DFT results

ScY$_7$O$_{12}$ (C2/c) by HSE06 → calculated band gap E$_g$ 5.54 eV
BeNaSb (P6$_3$/mmc) by G0W0 with spin-orbit coupling → calculated band gap E$_g$ 1.64 eV
Al$_2$Si$_2$O$_7$ (P-31m) by HSE06 → calculated band gap E$_g$ 7.77 eV
K$_4$Cs$_2$SeS$_2$ (P-3m1) by HSE06 → calculated band gap E$_g$ 2.99 eV
Ti2Nb3O7(PO4)3 (P2/c) by HSE06 → calculated band gap E$_g$ 3.91 eV
KNa11Rh6F36 (P3) by r2SCANh → calculated band gap E$_g$ 1.69 eV
Zn2NiRe2TeO14 (P-31c) by HSE06 → calculated band gap E$_g$ 2.86 eV
Al$_4$NiRb$_2$Si$_2$ (I4/mmm) by r2SCAN+rVV10 → calculated band gap E$_g$ 0.00 eV
Ca2Sb2O7 (P3121) by HSE06 → calculated band gap E$_g$ 3.64 eV; vs experiment: Ca2Sb2O7 (weberite, Imma): band gap 3.9 eV
La11AuNb4O28 (P1) by HSE06 → calculated band gap E$_g$ 3.70 eV
YCu3S3 (R-3) by r2SCAN → calculated band gap E$_g$ 1.51 eV; vs experiment: YCu3S3 (trigonal, P-3): band gap 1.78 eV (conductivity)
Pd$_2$Na$_2$N (P4/mmm) by r2SCAN → calculated band gap E$_g$ 0.00 eV
BaGeN$_2$ (Cmce) by r2SCAN+rVV10 → calculated band gap E$_g$ 2.71 eV
AcKS$_2$ (R-3m), start: r²SCAN by GW (G0W0 from r2SCAN) → calculated band gap E$_g$ 4.53 eV
PtS (P42/m) by HSE06 → calculated band gap E$_g$ 1.25 eV; vs experiment: PtS (P42/mmc): optical gap 0.8 eV (300 K, direct)
BaMo3(OH)S3 (P21/m) by HSE06 → calculated band gap E$_g$ 0.14 eV
Ga$_3$RbF$_8$ (P2/m) by HSE06 → calculated band gap E$_g$ 6.39 eV
SnCs$_2$O$_3$ (Cmcm) by HSE06 → calculated band gap E$_g$ 4.19 eV
Cd$_7$Zn$_2$OHSe$_2$S$_6$Cl (Cmc2$_1$) by HSE06+D3 → calculated band gap E$_g$ 1.97 eV
Ga$_3$K$_3$As$_4$O$_{12}$ (I-43d) by r2SCAN → calculated band gap E$_g$ 4.57 eV
ZnEuLa$_2$O$_5$ (I4/mcm) by HSE06 → calculated band gap E$_g$ 2.65 eV
4H-NbSe2 (P-6m2) by r2SCAN+rVV10 → calculated band gap E$_g$ 0.00 eV; vs experiment: band gap 0 eV (a metal, no gap)
RhNdO$_3$ (P2$_1$/m) by HSE06 (remark: 4f levels left out) → calculated band gap E$_g$ 2.45 eV
Li$_5$K$_{27}$Si$_{32}$ (R3) by HSE06 → calculated band gap E$_g$ 2.12 eV
Nb$_3$O$_4$N$_2$ (P4$_2$/n) by r2SCAN → calculated band gap E$_g$ 0.11 eV
Ti$_8$Fe$_2$Sr$_{15}$O$_{35}$ (C2/c) by r2SCAN → calculated band gap E$_g$ 1.12 eV
HfSn2S6 (P-31m) by HSE06 → calculated band gap E$_g$ 1.97 eV
SnSr$_4$NaSe$_3$S (Pmmn) by r2SCAN → calculated band gap E$_g$ 0.91 eV
Ca$_3$Al$_3$Ge$_2$TaO$_{14}$ (P321) by HSE06 → calculated band gap E$_g$ 6.04 eV
BaCs$_2$Te$_2$ (P-3m1) by HSE06 → calculated band gap E$_g$ 2.79 eV
Sn$_6$GaCa$_7$KTe$_7$O$_{42}$ (P3) by HSE06 → calculated band gap E$_g$ 4.54 eV
GdCsF$_4$ (Pnma) by HSE06 → calculated band gap E$_g$ 8.76 eV